Simulation summary

F4Ir(100) surface [Fdd2], 11.7 Å thick film; r2SCAN meta-GGA; highest spin magnetic moment among all atomic sites 1.423 Bohr magnetons
NiO4W [P2_1/c]; r2SCAN meta-GGA; highest spin magnetic moment among all atomic sites 1.652 Bohr magnetons; vs lab value: NiO4W (P2/c): ordered moment 2.25 μB (single crystal, for Ni, single-crystal neutron diffraction)